DFT results

formula, symmetry, case, method, theoretical lowest direct band-gap energy E_dir [eV], experiment
demicheleite-(Br) (bismuth sulfobromide), Pnma, "(100) biaxial strain, ε = +1.5%", HSE06@PBE, 2.713, "BiSBr (Pnma): smallest direct gap 1.97 eV (nanostructure, diffuse reflectance)"